Calculated properties

| Compound | Symmetry | Case | Theory | Remark | Result | experiment |
|---|---|---|---|---|---|---|
| NaPSr | P-62m | - | PET-MAD-S 1.6 (machine-learned potential) | - | volume 25.3 Å³ per atom | - |
| Ruddlesden-Popper Ba2O4Zr | - | - | PBEsol | - | volume 16.6 Å³ per atom | volume = 17.16 Å³/atom (diffraction) |
| fluorite-type LaH2 | Fm-3m | - | PBE | - | density of states within about 0.2 eV of the Fermi level 0.319 states/eV per atom; mean Fermi velocity 5.065 10⁵ m/s | - |
| Al2TaTi | I4/mmm | - | PET-OMat-S (machine-learned potential) | - | shear modulus (Hill average) 71.11 GPa; Young's modulus (Hill average) 181.8 GPa; elastic constant C11 180.0 GPa; elastic constant C12 130.0 GPa; elastic constant C13 103.9 GPa; elastic constant C33 196.1 GPa | - |
| O8SnW3 | Immm | - | LAK | - | density of states within about 0.4 eV of the Fermi level 0.428 states/eV per atom | - |
| Ga | Cmce | at 20 GPa | PBEsol | without LO-TO splitting | highest zone-center phonon 322 cm⁻¹ | Ga (Cmce) at ambient pressure: highest zone-centre phonon = 246 cm⁻¹ (Raman scattering) |
| B2 GaRu | - | - | PBEsol | without LO-TO splitting | highest zone-center phonon 223 cm⁻¹ | - |
| AgCuSn2 | P3m1 | - | r²SCAN | - | formation energy 0.28 eV per atom | - |
| O3Ti2 | P-3m1 | - | RPBE | - | density of states within about 0.2 eV of the Fermi level 0.424 states/eV per atom | - |
| C2TaV | P-6m2 | on the lattice of TaNbC2 | PBEsol | - | resistivity times mean free path, ρλ (in the basal plane) 11.84 10⁻¹⁶ Ω m²; resistivity times mean free path, ρλ (along c) 6.172 10⁻¹⁶ Ω m² | - |
| ordered Ge0.25Si0.75 | P3m1 | -3% biaxial strain in the (0001) plane | r²SCAN | - | strain normal to the (0001) plane 0.975 % | - |
| ferroelectric LiNbO3 | R3c | - | PBEsol | doubtful | electron effective mass 1.46 electron masses | - |
| Ir3Si | Pm-3m | - | PBEsol | - | elastic constant C44 187.6 GPa; Drude plasma energy (mean over directions) 5.161 eV; resistivity times mean free path, ρλ (mean over directions) 8.386 10⁻¹⁶ Ω m²; Poisson's ratio (Hill average) 0.302; longitudinal speed of sound in a polycrystal 5.370 km/s; transverse speed of sound in a polycrystal 2.860 km/s | - |
| Ag | Fm-3m | - | LDA | - | density of states within about 0.2 eV of the Fermi level 0.263 states/eV per atom; mean Fermi velocity 14.19 10⁵ m/s | - |
| LiI | Fm-3m | +1% uniaxial strain along [001] | PBE+SOC | - | volume 27.5 Å³ per atom | unstrained LiI (Fm-3m): volume = 27.00 Å³/atom (diffraction) |
| L11 PtCu | R-3m | +2% biaxial strain in the (0001) plane | PET-MAD-S 1.6 (machine-learned potential) | - | energy relative to the unstrained cell 10.88 meV/atom; mean in-plane stress, positive in tension 6.119 GPa | - |